Crystal; Symmetry; Functional; Computed VBM–CBM gap [eV]; measured
MoVSeS3; P3m1, #156; HSE06; 0.6; -
Cu2PtCl6; Pnnm; HSE06; 1.8; -
Ga3MnZr5; P6_3/mcm, #193; r²SCAN; 0.0; -
K4As2O7I2; C2, #5; HSE06; 3.0; -
Pt2USi2; P4/nmm, #129; PBEsol; 0.0; band gap 0 eV (a metal, no gap)
Hg3K4O4; P4/mmm, #123; r²SCAN+rVV10; 1.2; -
Tl3ScF6; P-1; HSE06; 4.7; -
LaBaTlI6; P312, #149; HSE06; 4.0; -
CrPaF7; Imma; r²SCAN+U; 0.0; -
Ra2FrSbBr2; P6_3/mmc, #194; r²SCAN+rVV10; 0.8; -
Cd3CuKS4; R3m, #160; HSEsol; 1.1; -
BaTlAsO4; P2_12_12_1, #19; HSEsol; 4.8; -
IrSrBaH5; Imm2, #44; HSE06; 1.0; -
PtCs2H2; I4/mmm, #139; HSE06; 2.4; -
PdMgNa2H4; P4/mmm, #123; r²SCANh; 0.3; -
AgCsBr2; Cmcm, #63; HSEsol; 3.2; -
Na2GeN2; Ibam, #72; an optimally tuned hybrid with spin-orbit coupling; 3.4; -
CmBO3; R-3c, #167; HSE06; 5.6; -
Bi6Mg3Te2Br8; P-1; HSE06; 1.3; -
VLiOF; P4/mmm, #123; r²SCAN; 1.1; -
Y2O2Te; I4/mmm, #139; r²SCAN+rVV10; 1.4; -
NaClF2; I-4m2, #119; PBE; 3.0; -
NaF2(BF4); P-1; r²SCAN; 4.2; -
double perovskite NbYBa2O6; -; HSE06; 4.5; band gap 3.8 eV (powder, diffuse reflectance)